{"formula": "ZrW₂O₈ (zirconium tungstate)", "sg": "C2/c", "xc": "HSE06 hybrid DFT", "calculated minimum vertical gap between the valence and conduction bands [eV]": 5.09, "density [g/cm^3]": 6.79, "decomposition energy (negative if stable) [meV per atom]": 36, "measured": "ZrW2O8 (P213): band gap = 4.0 eV (powder), density = 5.08 g/cm³"}
{"formula": "LiYAlVN₄", "sg": "I4̄", "xc": "HSE06 hybrid DFT", "calculated minimum vertical gap between the valence and conduction bands [eV]": 3.62, "calculated band gap with SOC [eV]": 3.43}
{"formula": "LiVO3", "sg": "P21", "xc": "HSE06 hybrid DFT", "calculated minimum vertical gap between the valence and conduction bands [eV]": 3.42, "measured": "LiVO3 (C2/c): band gap = 3.1 eV (powder, 295 K, diffuse reflectance)"}
{"formula": "BaHgGeSe₄", "sg": "Ama2", "xc": "HSE06 hybrid DFT", "calculated minimum vertical gap between the valence and conduction bands [eV]": 2.12, "measured": "band gap = 2.49 eV (orthorhombic)"}
{"formula": "CuBe₂BS₄", "sg": "Pmn2₁", "xc": "HSE06 hybrid DFT", "calculated minimum vertical gap between the valence and conduction bands [eV]": 3.86}
{"formula": "MnGa₂SnN₄", "sg": "I4̄2m", "xc": "HSE06 hybrid DFT", "calculated minimum vertical gap between the valence and conduction bands [eV]": 1.26, "density [g/cm^3]": 6.04, "decomposition energy (negative if stable) [meV per atom]": 86}
{"formula": "Ba4Pb2Mg11F34", "sg": "P-1", "xc": "r2SCAN meta-GGA", "calculated minimum vertical gap between the valence and conduction bands [eV]": 6.44}
{"formula": "YSbO4", "sg": "P2/c", "xc": "HSE06 hybrid DFT", "calculated minimum vertical gap between the valence and conduction bands [eV]": 4.43}
{"formula": "Ga₂As₂H₂ICl", "sg": "P3m1", "xc": "HSEsol", "calculated minimum vertical gap between the valence and conduction bands [eV]": 1.30, "calculated band gap with SOC [eV]": 0.96, "density [g/cm^3]": 4.14, "decomposition energy (negative if stable) [meV per atom]": 24}
{"formula": "BaSe₂ (barium diselenide)", "sg": "C222₁", "xc": "HSE06 hybrid DFT", "calculated minimum vertical gap between the valence and conduction bands [eV]": 1.72}
{"formula": "AgZnBeAlSe₄", "sg": "I4̄", "xc": "HSE06 hybrid DFT", "calculated minimum vertical gap between the valence and conduction bands [eV]": 2.62, "calculated band gap with SOC [eV]": 2.51, "density [g/cm^3]": 4.93, "decomposition energy (negative if stable) [meV per atom]": 26}
{"formula": "AgAlSi₂As₄", "sg": "I4̄", "xc": "HSE06 hybrid DFT", "calculated minimum vertical gap between the valence and conduction bands [eV]": 1.44, "density [g/cm^3]": 4.57}
{"formula": "NbTcS₄", "sg": "Pm", "xc": "HSE06+D3", "calculated minimum vertical gap between the valence and conduction bands [eV]": 1.87, "density [g/cm^3]": 5.24, "decomposition energy (negative if stable) [meV per atom]": -86}
{"formula": "KScBr₄", "sg": "P2₁/c", "xc": "HSE06 hybrid DFT", "calculated minimum vertical gap between the valence and conduction bands [eV]": 4.50, "calculated band gap with SOC [eV]": 4.47, "density [g/cm^3]": 3.16, "decomposition energy (negative if stable) [meV per atom]": 29}
{"formula": "MgZnS₂", "sg": "I4̄2d", "xc": "HSE06 hybrid DFT", "calculated minimum vertical gap between the valence and conduction bands [eV]": 3.94}
{"formula": "TiSn₂O₆", "sg": "P4₂/mnm", "xc": "HSE06 hybrid DFT", "calculated minimum vertical gap between the valence and conduction bands [eV]": 3.58, "calculated band gap with SOC [eV]": 3.58, "density [g/cm^3]": 6.15, "decomposition energy (negative if stable) [meV per atom]": 39}
{"formula": "scheelite-type sodium perrhenate", "xc": "HSE06 hybrid DFT", "calculated minimum vertical gap between the valence and conduction bands [eV]": 5.05, "calculated band gap with SOC [eV]": 5.00}
{"formula": "NaNiF₅", "sg": "P2₁2₁2₁", "xc": "HSE06 hybrid DFT", "calculated minimum vertical gap between the valence and conduction bands [eV]": 3.42}
{"formula": "Li₂I₃", "sg": "C2/m", "xc": "HSE06 hybrid DFT", "calculated minimum vertical gap between the valence and conduction bands [eV]": 2.88}
{"formula": "montroydite (mercuric oxide)", "xc": "HSE06 hybrid DFT", "calculated minimum vertical gap between the valence and conduction bands [eV]": 2.92}
{"formula": "K₂Ti₅O₁₁", "sg": "C2/m", "xc": "r2SCAN+U", "calculated minimum vertical gap between the valence and conduction bands [eV]": 3.61}
{"formula": "Ga₄SnSb₂Se", "sg": "I4̄2m", "xc": "HSE06 hybrid DFT", "calculated minimum vertical gap between the valence and conduction bands [eV]": 0.67}
{"formula": "Ba₄Mg₂B₃C₉O₁₅N₉", "sg": "R3", "xc": "HSE06 hybrid DFT", "calculated minimum vertical gap between the valence and conduction bands [eV]": 5.83, "calculated band gap with SOC [eV]": 5.83, "density [g/cm^3]": 3.76, "decomposition energy (negative if stable) [meV per atom]": 29}
{"formula": "La₃Ag₃Bi₄", "sg": "I4̄3d", "xc": "HSE06 hybrid DFT", "calculated minimum vertical gap between the valence and conduction bands [eV]": 0.93}